Simulation summary

Calculations on monoclinic Cd4SSe2Te (Cm, No. 8) with r²SCAN yield an atomic volume of 29 Å3/atom.
Calculations on tetragonal In2Ti3Zn (P4/mmm, No. 123) with HSE yield an atomic volume of 18 Å3/atom.
With GGA-PBEsol, we obtain for tetragonal titanium monosilicide (TiSi) (P4/mmm, No. 123) an atomic volume of 14 Å3/atom.
With HSE, we obtain for monoclinic HfOS2Zn (Cc, No. 9) an atomic volume of 18 Å3/atom.
Calculations on tetragonal Li3NaSe2 (P-4m2, No. 115) with MACE-MPA-0 (machine-learned potential) yield an atomic volume of 21 Å3/atom.
Calculations on monoclinic Br7IMg2V2 (Cm, No. 8) with rVV10 (remark: not the ground state) yield an atomic volume of 27 Å3/atom.
Calculations on Ru2Cu (I4/mmm) with PET-OMat-S (machine-learned potential) yield an atomic volume of 13 Å3/atom.
With AM05, we obtain for YSc2GaN (P4/mmm) an atomic volume of 18 Å3/atom.
With r2SCAN+D3(BJ), we obtain for monoclinic arsenic(III) selenide (As2Se3) (C2/m, No. 12) (-1% strain applied along the [010] axis) an atomic volume of 24 Å3/atom. As measured, unstrained As2Se3 (C2/m) has a volume of 23.13 Å³/atom (diffraction).
With PET-OMAD-S+D3(BJ) (machine-learned potential), we obtain for monoclinic Ga3InSb4Se4 (Cm, No. 8) an atomic volume of 27 Å3/atom.
Calculations on orthorhombic SiSn2 (Imma, No. 74) with GGA-PBEsol yield an atomic volume of 29 Å3/atom.
With GFN1-xTB (tight binding), we obtain for tetragonal As2Ga3P (I4/mmm, No. 139) an atomic volume of 19 Å3/atom.
Calculations on tetragonal Hf2InNb2 (I4/mmm, No. 139) with HSE12+SOC yield an atomic volume of 20 Å3/atom.
Calculations on tetragonal BrINa4O (I4mm, No. 107) with r²SCAN yield an atomic volume of 23 Å3/atom.
Calculations on monoclinic AlGa3N3Sb (Cm, No. 8) (+1.2% biaxial strain parallel to (001)) with GGA-PBEsol yield an atomic volume of 15 Å3/atom.
Calculations on Cu2HgBrCl2I (P1) (+1.6% biaxial strain in the (001) plane) with GGA-PBEsol yield an atomic volume of 27 Å3/atom.
With GGA-PBEsol, we obtain for tetragonal RhSiSr (P4/nmm, No. 129) an atomic volume of 23 Å3/atom.
Calculations on monoclinic Pd2Sn2Sr (C2/m, No. 12) with GAM yield an atomic volume of 26 Å3/atom.
Calculations on monoclinic GeHf2O8Si (C2/m, No. 12) with r²SCAN yield an atomic volume of 11 Å3/atom.
Calculations on rhombohedral Ag3O2 (R-3m, No. 166) with LDA yield an atomic volume of 15 Å3/atom.
With HSE12, we obtain for Ga3N2Sb (Cm) an atomic volume of 16 Å3/atom.
With HSE, we obtain for ZrNbRuC (P63mc) an atomic volume of 14 Å3/atom.
Calculations on rhombohedral Hg2Se4TeZn3 (R3m, No. 160) (under an applied pressure of 8 GPa) with r2SCAN+D3(BJ) yield an atomic volume of 23 Å3/atom.
Calculations on orthorhombic zirconium orthogermanate (ZrGeO4) (C2221, No. 20) with rigid-ion Morse (force field) yield an atomic volume of 27 Å3/atom. Experimentally, ZrGeO4 (I41/a) has a volume of 10.41 Å³/atom (diffraction).